Simulation summary

1. Mg4Zr2SnSiN8 [P1], on the lattice of Mg4Ge2SnSiN8: HSE06@PBE calculated bandgap 3.96 eV
2. wurtzite gallium(III) arsenide: WC calculated bandgap 0.26 eV; vs measured: GaAs (F-43m): band gap 1.42 eV (298 K, direct)
3. bismuth sodium titanate (NaBiTi₂O₆) [R3], +1.6% uniaxial deformation along [0001], cell otherwise fixed: GLLB-SC calculated bandgap 4.55 eV; vs measured: unstrained Bi0.5Na0.5TiO3 (rhombohedral perovskite, R3c): band gap 3.3 eV
4. WSTe [P6̄m2], (0001) biaxial strain, ε∥ = +2.4%, ε⊥ = 0: TPSS calculated bandgap 0.00 eV
5. TiWO5 [I4mm], on the lattice of HfWO5: DFT-PBEsol calculated bandgap 0.56 eV
6. Sr2ZrTiO6 [P4mm]: hybrid DFT (HSE06) calculated bandgap 4.12 eV
7. Rb2Mg5Sn3 [I4/mmm], on the lattice of K2Mg5Sn3: rSCAN calculated bandgap 0.00 eV
8. ordered Sn₀.₅Ge₀.₅O [Cmc2₁], pressurized to 4 GPa: HSE06@PBE calculated bandgap 1.96 eV
9. Zr₂Fe₂AsI [R3m], sheared by +3.6% between the [11̄00] and [0001] axes: PBE+U calculated bandgap 0.64 eV
10. cubic BZO [Pm3̄m], pressurized to 6 GPa: HSE06@PBE calculated bandgap 5.07 eV; vs measured: BaZrO3 (cubic perovskite, Pm-3m) at ambient pressure: band gap 5.3 eV
11. wurtzite SnC [P63mc]: PW91 calculated bandgap 0.78 eV
12. ordered MoTe₁.₇₅S₀.₂₅ [Cm]: DFT-PBE calculated bandgap 0.55 eV
13. Mn₃Fe₃Sn₂ [P6̄m2], +0.5% biaxial strain parallel to (0001): DFT-PBEsol calculated bandgap 0.00 eV
14. titanium oxydibromide (TiOBr₂) [P4/mmm]: hybrid DFT (HSE06) calculated bandgap 1.49 eV
15. Pb2ZrTiO6 [I4mm], -2% biaxial strain in the (100) plane: mBJ calculated bandgap 2.93 eV
16. lanthanum tantalate (LaTaO₄) [P4̄m2]: hybrid DFT (HSE06) calculated bandgap 3.51 eV
17. CsKF2 [P4/mmm]: DFT (LDA) calculated bandgap 4.62 eV
18. CuZr [Cm], -1.5% biaxial strain parallel to (010): DFT (r2SCAN) calculated bandgap 0.00 eV
19. B2 rubidium chloride, +3.6% uniaxial deformation along [110], cell otherwise fixed: GW (G₀W₀@LDA) calculated bandgap 7.58 eV; vs measured: unstrained RbCl (Fm-3m): band gap 8.3 eV
20. In2GaAl3P6 [Cm]: DFT-PBEsol calculated bandgap 1.29 eV
21. 2H-SiC [P63mc], -0.5% uniaxial strain along [11-20]: GW (G₀W₀@PBE) calculated bandgap 3.08 eV; vs measured: unstrained SiC (2H, P63mc): band gap 3.2 eV
22. InGaBSb3 [Cm], +2% uniaxial strain along [010]: optB88-vdW calculated bandgap 0.00 eV
23. Al₉PtNi₂ [P4/mmm]: DFT-PBEsol calculated bandgap 0.00 eV
24. WSSe, 2D sheet, -2% equibiaxial in-plane strain: DFT (r2SCAN) calculated bandgap 1.93 eV